When Se_{Cu} in Ca2 Cu1 O3 (space group Immm) (1 in 5) is calculated with HSE06, the DOS near E_F (about ±0.4 eV) is 0.064 states/eV per atom.
When Sn substituting for Al in Au5Al2 (space group P-1) (1 in 8) is calculated with rMS-RPBEl, the DOS near E_F (about ±0.4 eV) is 0.258 states/eV per atom.
We ran r²SCAN on a neutral Ir vacancy in HfZrIr4Zn2 (space group P4/mmm) (32-atom cell) and found that its DOS near E_F (about ±0.4 eV) is 0.247 states/eV per atom.
We ran LDA on Co_{Cr} (next to 8 Cr) in Cr5 V3 (space group Im3̄m) (1 in 20) and found that its DOS near E_F (about ±0.4 eV) is 0.806 states/eV per atom.
When Fe6 Ge4 Sc1 (space group R3̄m) is calculated with BEEF-vdW (remark: not the ground state), the DOS near E_F (about ±0.4 eV) is 0.843 states/eV per atom, the spin polarization near E_F is -23.75 % and the largest local spin magnetic moment μ_spin is 2.291 μB.
We ran rev-vdW-DF2 on Sc_{Ge} in beta-MoGe₂ (1 in 18) and found that its DOS near E_F (about ±0.4 eV) is 0.313 states/eV per atom.
We ran GGA-PBEsol on Li_{Ag} in Ag2 Ga9 Mg3 (space group Immm) (25% Li) and found that its DOS near E_F (about ±0.4 eV) is 0.290 states/eV per atom.
We ran HSE06 on a neutral Ni vacancy (next to 3 Ni and 3 Si) in Sr2Ni4GeSi (space group P-3m1) (32-atom cell) and found that its DOS near E_F (about ±0.4 eV) is 0.429 states/eV per atom.
When P substituting for N in Na3N (space group Pm-3m) (1 in 8) is calculated with PBEsol+D3(BJ), the DOS near E_F (about ±0.4 eV) is 0.581 states/eV per atom.
When Si substituting for Ge (site 1 of 3) in Y2Ni3TiGe4 (space group C222) (1 in 12) is calculated with LDA, the DOS near E_F (about ±0.4 eV) is 0.518 states/eV per atom.
We ran LDA on Mo1 S5 Se3 W2 Zr1 (space group Pm) and found that its DOS near E_F (about ±0.4 eV) is 0.303 states/eV per atom.
We ran GGA-PBEsol on Cu2 Mg1 Y1 (space group Fm3̄m) (remark: doubtful: the k-mesh, or the interpolation on it, may be too coarse) and found that its DOS near E_F (about ±0.4 eV) is 0.676 states/eV per atom.
When Hg_{Ga} (next to 8 Ir and 4 V) in Ga3 Ir4 V1 (space group C2/m) (1 in 12) is calculated with LDA, the DOS near E_F (about ±0.4 eV) is 0.552 states/eV per atom, the spin polarization near E_F is 13.69 %, the total spin moment per cell is 0.841 μB and the largest local spin magnetic moment μ_spin is 0.232 μB.
We ran r²SCAN on a neutral C interstitial in NiAu3 (space group P4/mmm) (32-atom cell) (remark: doubtful: the average over energy may be far from the value at the Fermi level itself, and can even change the other way) and found that its DOS near E_F (about ±0.4 eV) is 0.522 states/eV per atom.
We ran HSE06 on Sr2Ga3 (space group Cmcm) and found that its DOS near E_F (about ±0.4 eV) is 0.457 states/eV per atom.
We ran GGA-PBEsol on Cd_{In} (site 1 of 2) in Ag2 In1 (space group P6̄2m) (1 in 9) (remark: doubtful: the k-mesh, or the interpolation on it, may be too coarse) and found that its DOS near E_F (about ±0.4 eV) is 0.245 states/eV per atom.
We ran LDA on C7 Hf3 Nb1 Ta3 (space group P1) and found that its DOS near E_F (about ±0.4 eV) is 0.278 states/eV per atom.
We ran GGA-PBEsol on Zr_{Y} in Cu1 Se1 Y2 (space group R3̄m) (1 in 14) and found that its DOS near E_F (about ±0.4 eV) is 0.675 states/eV per atom.
When Ru1 Sc2 Zn4 (space group P4/nmm) is calculated with HSE06, the DOS near E_F (about ±0.4 eV) is 0.159 states/eV per atom.
When Al1 Au1 Pd2 (space group P4/mmm) is calculated with r²SCAN, the DOS near E_F (about ±0.4 eV) is 0.300 states/eV per atom.
We ran HSE06 on Au6 Lu1 Y1 (space group Pmm2) and found that its DOS near E_F (about ±0.4 eV) is 0.312 states/eV per atom, its Hill shear modulus is 33.59 GPa, its Hill-averaged Young's modulus is 91.66 GPa, its highest phonon frequency at q = 0 for the cell used in the calculation is 165.9 cm⁻¹, its energy relative to the composition-weighted average of YAu₃ and LuAu₃ in their Pmmn forms is 1.414 meV atom⁻¹ and its VRH Poisson's ratio is 0.365.
We ran HSE06 on Ti_{Ta} in Sn1 Ta2 (space group I4/mmm) (1 in 18) and found that its DOS near E_F (about ±0.4 eV) is 0.341 states/eV per atom.
We ran r2SCAN+SOC on Ta1 Zn3 (space group P4/mmm) and found that its DOS near E_F (about ±0.4 eV) is 0.240 states/eV per atom.
We ran r²SCAN on Ag1 Rh8 W3 (space group P1) (far pair) (remark: doubtful: the average over energy may be far from the value at the Fermi level itself, and can even change the other way) and found that its DOS near E_F (about ±0.4 eV) is 0.667 states/eV per atom.
We ran r²SCAN on Mo6 Pd1 Rh11 Zr18 (space group P3̄1m) and found that its DOS near E_F (about ±0.4 eV) is 0.554 states/eV per atom.
When Fe1 Ga8 Ir4 Mn1 (space group C2/m) is calculated with HSE06, the DOS near E_F (about ±0.4 eV) is 0.235 states/eV per atom, the spin polarization near E_F is -23.85 % and the largest local spin magnetic moment μ_spin is 4.077 μB.
We ran HSE06 on HfGaAl (space group P4/nmm) and found that its DOS near E_F (about ±0.4 eV) is 0.346 states/eV per atom.
We ran r²SCAN on Fe3 Ga1 (space group Pm3̄n) and found that its DOS near E_F (about ±0.4 eV) is 0.573 states/eV per atom, its spin polarization near E_F is -33.29 % and its largest local spin magnetic moment μ_spin is 2.737 μB. When Fe3 Ga1 (Fm-3m) is measured, the ordered moment is 1.7 μB (for Fe).
We ran HSE06 on Ga1 Hf1 Pd1 Ru1 (space group I4̄m2) and found that its DOS near E_F (about ±0.4 eV) is 0.221 states/eV per atom.
We ran MS1 on Al substituting for Ge in IrRhGe4 (space group Fddd) (1 in 16) and found that its DOS near E_F (about ±0.4 eV) is 0.417 states/eV per atom.
We ran GGA-PBEsol on FePt2Ga (space group I4/mmm) and found that its DOS near E_F (about ±0.4 eV) is 0.796 states/eV per atom, its spin polarization near E_F is -67.81 % and its largest local spin magnetic moment μ_spin is 2.960 μB.
We ran LDA on Pb_{In} in ordered Mg₂.₅Zn₀.₅In (space group C2/m) (1 in 8) and found that its DOS near E_F (about ±0.4 eV) is 0.368 states/eV per atom.